{"formula": "CaSO4", "sg": "I41/amd", "case": "temperature: 300", "xc": "r2SCAN", "r2SCAN BTE lattice thermal conductivity along c at room temperature [W/(m·K)]": 9.97, "expt.": "CaSO4 (anhydrite, Cmcm): thermal conductivity = 5.15 W/(m K) (273 K)"}
{"formula": "SnS", "sg": "#198", "case": "temperature: 300", "xc": "r2SCAN+rVV10", "r2SCAN BTE lattice thermal conductivity along c at room temperature [W/(m·K)]": 2.50, "expt.": "SnS (Pnma): thermal conductivity = 1.23 W/(m K) (polycrystal, 295 K, less the electrons' part, laser flash)"}
{"formula": "ZnBeSeS", "sg": "R3m", "case": "temperature: 300", "xc": "r2SCAN+rVV10", "r2SCAN BTE lattice thermal conductivity along c at room temperature [W/(m·K)]": 26.77, "relative increase in κph at room temperature with all elements monoisotopic (r²SCAN including dispersion forces) [%]": 10.8}
{"formula": "Cs3BaBiZrTe3", "sg": "P21/c", "case": "temperature: 300", "xc": "r2SCAN", "r2SCAN BTE lattice thermal conductivity along c at room temperature [W/(m·K)]": 0.18}